Calculations on cubic Na3VTe4 (space group I-43m, #217) with PBEsol yield a shear modulus (VRH average) of 3.63 GPa, an isotropic Young's modulus in the Voigt–Reuss–Hill (VRH) scheme of 10.27 GPa, a C11 of 31.06 GPa, a C12 of 15.04 GPa, a C44 of 2.00 GPa and a νH of 0.416. Calculations on Ti6MoCu (space group Cmmm) with HSE06 yield a calculated VBM–CBM gap of 0.00 eV. Calculations on rhombohedral Ga2S2Te (space group R-3m, #166) (-3% biaxial (0001) strain at constant perpendicular cell length) with LDA yield a density of states within about 0.2 eV of the Fermi energy of 0.252 states/eV per atom, an energy relative to the unstrained structure of 23.03 meV per atom and a mean in-plane normal stress in the tension-positive convention of -6.219 GPa. Calculations on rhombohedral NiCo2CuAl4 (space group R-3m, #166) with BLYP yield a density of states within about 0.2 eV of the Fermi energy of 0.471 states/eV per atom. With PET-MAD-S 1.6 (machine-learned potential), we obtain for trigonal Mg6Ag2Ga (space group P-3m1, #164) an incompressibility of 54 GPa. Calculations on tetragonal PbB2Te4 (space group I422, #97) with WC (remark: without LO-TO splitting) yield a top zone-centre optical mode of 628 cm⁻¹. With PBEsol, we obtain for tetragonal CuIn5 (space group P4/mmm, #123) (under biaxial strain of -3% in the (100) plane) a density of states within about 0.2 eV of the Fermi energy of 0.428 states/eV per atom, an energy relative to the unstrained structure of 7.784 meV per atom and a mean in-plane normal stress in the tension-positive convention of -2.043 GPa. With r2SCAN, we obtain for Cu2Al9 (space group P21/c) a cell volume per atom of 15.4 Å^3/atom. With r2SCAN, we obtain for hexagonal Mn (space group P63/mmc, #194) (at p = 10 GPa) a length of lattice vector a of 2.435 Å, a lattice parameter c of 11.83 Å, a density ρ of 9.010 g/cm³, an average nearest-neighbour interatomic distance of 2.418 Å, a shortest Mn nearest-neighbour distance of 2.414 Å and a maximum first-shell bond length around manganese of 2.435 Å. When Mn (I-43m) at ambient pressure is measured, the density is 7.4 g/cm³ (293 K). With PBEsol+DMFT, we obtain for cubic CuVO3 (space group Im-3, #204) a calculated VBM–CBM gap of 0.00 eV. With r2SCAN, we obtain for orthorhombic VPt3 (space group Pmmn, #59) a formation enthalpy of -0.50 eV per atom. Experimentally, VPt3 (I4/mmm) has a formation enthalpy of -110 kJ/mol, or -0.284 eV/atom (direct synthesis calorimetry at 1473 K). Calculations on rhombohedral In4BAs4Sb (space group R3m, #160) with vdW-DF-C09 yield a density of states within about 0.2 eV of the Fermi energy of 0.073 states/eV per atom.